Formula & Space group & Case & Theory & Remark & Result & observed \\
\hline
CdZn7Se2Te6 & Pmm2 & +0.8% biaxial strain in the (010) plane & MACE-MPA-0 (machine-learned potential) & - & volume 29.4 Å³ per atom & - \\
rhombohedral O8 Pb1 Se2 Tl2 & R$\bar{3}$m, #166 & - & SevenNet-l3i5 (machine-learned potential) & - & volume 17.7 Å³ per atom & - \\
V5S4 & I4/m & - & vdW-DF3-opt1 & - & volume 13.8 Å³ per atom & volume = 14.47 Å³/atom (diffraction) \\
rhombohedral Pb5 S1 Se3 Te1 & R3m, #160 & - & HSE12 & - & calculated band gap 0.87 eV & - \\
tetragonal Ba2 Ge2 Rh1 Ru1 & P$\bar{4}$m2, #115 & - & vdW-DF-C09 & - & elastic constant C33 35.06 GPa; elastic constant C44 12.74 GPa; Poisson's ratio (Hill average) 0.251; longitudinal speed of sound in a polycrystal 3.284 km/s; transverse speed of sound in a polycrystal 1.893 km/s; elastic Debye temperature 215.0 K & - \\
Pb3Ge4S3Se4 & R3m & - & DFT-PBEsol & - & formation energy -0.35 eV per atom & - \\
cubic Cu4 In1 Mg1 & F$\bar{4}$3m, #216 & - & r2SCAN+SOC & - & density of states within about 0.2 eV of the Fermi level 0.429 states/eV per atom & - \\
tetragonal Ca1 N1 Nb1 O2 & P4mm, #99 & - & TASK & - & calculated smallest direct gap 2.932 eV & - \\
trigonal Eu1 La1 Pt2 Zn2 & P$\bar{3}$m1, #164 & - & DFT-r2SCAN & - & bulk modulus 77 GPa & - \\
In2GaP3 & P3m1 & -2.25% biaxial strain in the (0001) plane & DFT-r2SCAN & - & lowest optical phonon at the zone centre (negative if imaginary) 50.44 cm⁻¹; mean lattice thermal conductivity at 300 K 38.96 W/(m K); lattice thermal conductivity across the c axis at 300 K 39.83 W/(m K); lattice thermal conductivity along the c axis at 300 K 37.22 W/(m K); mean lattice thermal conductivity at 300 K with a single isotope of each element 39.83 W/(m K) & - \\
BaIr2Sb2 & I4/mmm & - & DFT-PBEsol & - & lowest optical phonon at the zone centre (negative if imaginary) 72.84 cm⁻¹; resistivity from phonons at 300 K (in the basal plane) 63.98 μΩ cm; resistivity from phonons at 300 K (along c) 41.25 μΩ cm; electron-phonon coupling constant λ 0.615; electrons' mean free path at 300 K 3.479 nm & - \\
tetragonal B7 N5 P2 & I$\bar{4}$m2, #119 & at 20 GPa & DFT-r2SCAN & - & volume 6.9 Å³ per atom & - \\
BaCaIn2N2 & Imma & - & WC & - & volume 20.9 Å³ per atom & - \\
orthorhombic Ir2 O8 Ru1 V1 & Immm, #71 & - & DFT-HSE06 & doubtful: the cells may be in different spin or electronic states, so their differences needn't come from the stated change & magnetic moment 0.08 μB per atom & - \\
orthorhombic cadmium stannate & - & +2.4% shear deformation between [001] and [010] & DFT-HSE06 & - & lowest optical phonon at the zone centre (negative if imaginary) 76.54 cm⁻¹ & - \\
TaW & Fd-3m & - & PET-OMAD-S (machine-learned potential) & - & shear modulus (Hill average) 67.26 GPa; Young's modulus (Hill average) 184.2 GPa; elastic constant C11 318.6 GPa; elastic constant C12 192.2 GPa; elastic constant C44 70.08 GPa; Poisson's ratio (Hill average) 0.369 & - \\